We ran DFT-PBE on WSi2Ru (Fm-3m) and found that its N(E) within ~0.2 eV of EF is 0.893 states/eV per atom, its average Fermi velocity is 4.479 10⁵ m/s, its VRH shear modulus G is 57.62 GPa, its Hill-averaged Young's modulus is 159.7 GPa, its second-order elastic constant C11 is 347.8 GPa and its second-order elastic constant C12 is 175.2 GPa.
We ran SCAN on SrPd₂Ge₂ (I4/mmm) (using the CaPd₂Ge₂ cell parameters) and found that its N(E) within ~0.2 eV of EF is 0.517 states/eV per atom.
Experiment gives NbN (Fm-3m) a plasma energy of 8.89 eV (film, Drude-Lorentz fit to a published dielectric function) and a plasma energy of 7.17 eV (film, 295 K, Drude-Lorentz fit to published optical spectra). We ran DFT (LDA) on WC-type niobium mononitride and found that its N(E) within ~0.2 eV of EF is 0.124 states/eV per atom, its directionally averaged bare plasma frequency is 1.839 eV, its basal-plane Drude plasma energy ħω_p is 1.949 eV, its (ρλ)_avg over directions is 49.41 10⁻¹⁶ Ω m², its in-plane ρλ product is 44.29 10⁻¹⁶ Ω m² and its ρλ figure of merit for c-axis transport is 64.26 10⁻¹⁶ Ω m².
We ran SCAN on NbRh₃ (Pm3̄m) and found that its N(E) within ~0.2 eV of EF is 0.488 states/eV per atom and its average Fermi velocity is 5.675 10⁵ m/s.
Measurements on HfN (Fm-3m) find a plasma energy of 8.01 eV (film, 295 K, Drude-Lorentz fit to published optical spectra). We ran DFT-r2SCAN on B1 hafnium mononitride (-3.6% isotropic strain within the (110) plane) and found that its N(E) within ~0.2 eV of EF is 0.271 states/eV per atom, its average Fermi velocity is 11.52 10⁵ m/s, its directionally averaged bare plasma frequency is 9.525 eV, its (ρλ)_avg over directions is 6.595 10⁻¹⁶ Ω m², its strain energy is 54.48 meV atom⁻¹ and its mean in-plane normal stress in the tension-positive convention is -22.32 GPa.
We ran PW91 on NaAlSi (P4/nmm) and found that its N(E) within ~0.2 eV of EF is 0.130 states/eV per atom.
When TaNbMo (I4mm) is calculated with DFT-r2SCAN, the N(E) within ~0.2 eV of EF is 0.891 states/eV per atom, the average Fermi velocity is 5.104 10⁵ m/s, the directionally averaged bare plasma frequency is 6.922 eV, the basal-plane Drude plasma energy ħω_p is 7.493 eV, the Drude plasma frequency for light polarized along c is 5.610 eV and the (ρλ)_avg over directions is 6.835 10⁻¹⁶ Ω m².
When HfZr2TiN4 (P4/mmm) is calculated with PW91, the N(E) within ~0.2 eV of EF is 0.383 states/eV per atom.